Calculations on orthorhombic TiTaAl6 in Cmmm (-3% biaxial strain in the (001) plane) with PBEsol yield a density of states within about 0.2 eV of the Fermi level of 0.304 states/eV per atom, an energy relative to the unstrained cell of 31.43 meV/atom and a mean in-plane stress, positive in tension of -11.34 GPa.
Calculations on face-centered cubic Pt with LDA+SOC yield a density of states within about 0.2 eV of the Fermi level of 1.583 states/eV per atom and a mean Fermi velocity of 4.069 10⁵ m/s.
With HSE06@PBE, we obtain for orthorhombic BaPbHfZrO6 in Pmmm (+3% biaxial strain in the (001) plane) a computed band gap of 4.66 eV.
Calculations on monoclinic CoPt2NiGe4 in Pm (+1.6% uniaxial strain along [100], other dimensions held) with r2SCAN yield a mean distance to the nearest neighbour of 2.391 Å, a shortest distance from Pt to its first shell of neighbours of 2.490 Å and a longest distance from Pt to its first shell of neighbours of 3.014 Å.
With LAK, we obtain for a free-standing 2D crystal of InTe an electron affinity of 3.95 eV.
Calculations on orthorhombic Ti2SiGe in Pmmm with PBE yield a formation energy of -0.48 eV per atom.
Calculations on cubic BaMoO3 (at 2 GPa) with PET-MAD-S 1.6 (machine-learned potential) yield a volume of 13.0 Å³ per atom.
With r2SCAN+D3(BJ), we obtain for YScAl2O6 in P21/c a computed band gap of 4.02 eV.
Calculations on L21 ZnCo2Ge with RPBE (remark: doubtful) yield a spin polarisation near the Fermi level of 44.39 %.
Calculations on tetragonal Ba4HfSnZr2O12 in P4/mmm with PBEsol yield a volume of 14.5 Å³ per atom.
Calculations on orthorhombic Ga2AlAs2Sb in Imm2 (-2.25% uniaxial strain along [100]) with LDA yield a lowest optical phonon at the zone centre (negative if imaginary) of 58.69 cm⁻¹.
Calculations on hexagonal close-packed Os (-1% uniaxial strain along [11-20]) with PET-OMat-S (machine-learned potential) yield a lowest optical phonon at the zone centre (negative if imaginary) of 158.9 cm⁻¹.
Calculations on hexagonal Pd2Si in P63/mmc with rev-vdW-DF2 yield a formation energy of -0.49 eV per atom. In experiments on Pd2Si (P-62m), the formation enthalpy is -240 kJ/mol (298 K).
Calculations on orthorhombic SnSiO4 in Cmmm (on the lattice of SnGeO4) with GW (G₀W₀@PBE) yield a computed band gap of 2.42 eV.
With PBEsol, we obtain for orthorhombic HfZr3N4 in Cmmm (+1.6% biaxial strain in the (010) plane) a volume of 12.0 Å³ per atom.
Calculations on β-TiPt with PW91 yield a density of states within about 0.2 eV of the Fermi level of 1.458 states/eV per atom.
With PW91, we obtain for cubic MnFeIn4O8 in F-43m (remark: not the ground state; doubtful) a density of states within about 0.4 eV of the Fermi level of 0.226 states/eV per atom and a spin polarisation near the Fermi level of -90.23 %.
Calculations on cubic Mg3ZnO4 in Pm-3m (at 15 GPa) with GW (G₀W₀@PBE) yield a computed smallest direct gap of 6.390 eV.
Calculations on tetragonal AgCu2Br3 in I-4m2 with PET-OMat-S (machine-learned potential) yield a volume of 25.6 Å³ per atom.
With PBEsol, we obtain for LiAsF6 in R-3 (on the lattice of LiPF6) a static dielectric constant of 4.9.
Calculations on cubic Cs2CuF6 in Fm-3m (-3% uniaxial strain along [111], other dimensions held) with vdW-DF-cx (remark: doubtful) yield an energy relative to the unstrained cell of 11.03 meV/atom and a uniaxial stress, positive in tension of -1.141 GPa.
Calculations on tetragonal Tl2CrMnCl6 in P4/mmm with PET-OMat-S (machine-learned potential) yield a volume of 25.4 Å³ per atom.
With PET-OMat-S (machine-learned potential), we obtain for macedonite (PbTiO3) (-0.8% uniaxial strain along [110]) (remark: doubtful: it relaxed to a cell whose proportions differ from the given one's by over 8%) a volume of 14.0 Å³ per atom. Experiment gives unstrained PbTiO3 (P4mm) a volume of 12.66 Å³/atom (90 K, diffraction).
Calculations on rhombohedral Nb2WMo2 in R-3m (-2% biaxial strain in the (0001) plane) with r2SCAN yield a volume of 16.3 Å³ per atom.
With LDA, we obtain for trigonal ZrTi2N3 in P-3m1 (at 7.5 GPa) a density of states within about 0.2 eV of the Fermi level of 0.333 states/eV per atom.
Calculations on trigonal TiSn3Se8 in P-3m1 (-2% uniaxial strain along [1-100]) with PBE+D3(BJ) yield a computed band gap of 0.00 eV.
Calculations on a free-standing 2D crystal of NbWTe4 (+0.75% uniaxial strain in its plane, at right angles to a shortest lattice vector) with PW91 yield a work function of 4.93 eV.
With WC, we obtain for a free-standing 2D crystal of SnGeS2Se2 (-1% uniaxial strain along a shortest lattice vector) an energy relative to the unstrained cell of 0.919 meV/atom and a uniaxial stress, positive in tension of -0.716 N/m.
Calculations on rhombohedral Zn2SnGeO6 in R3 with SevenNet-0 (machine-learned potential) yield a bulk modulus of 183 GPa.
With AM05, we obtain for antifluorite Li2S in Fm-3m (-1% biaxial strain in the (001) plane) an energy relative to the unstrained cell of 0.921 meV/atom and a mean in-plane stress, positive in tension of -0.962 GPa.
With PBEsol, we obtain for trigonal ScCu2InO4 in P-3m1 a bulk modulus of 141 GPa.
With PBE, we obtain for FeCo2Mn in Pmmm (remark: doubtful: it includes the strain energy of another functional's geometry) a formation energy of 0.08 eV per atom.